Crystal & Space group & experiment & Theory & Mean atomic volume [Å³ per atom] \\
\hline
HfTi2N2 & C2/m & - & r²SCAN+SOC & 12.3 \\
Zn2Ge & Fm-3m & - & HSE06 hybrid DFT & 18.2 \\
Rb2NaRhI4Br2 & C2/m & - & DFT-LDA & 33.7 \\
CaPtO3 & Cmcm & volume = 11.40 Å³/atom (diffraction) & DFT (PBEsol) & 11.3 \\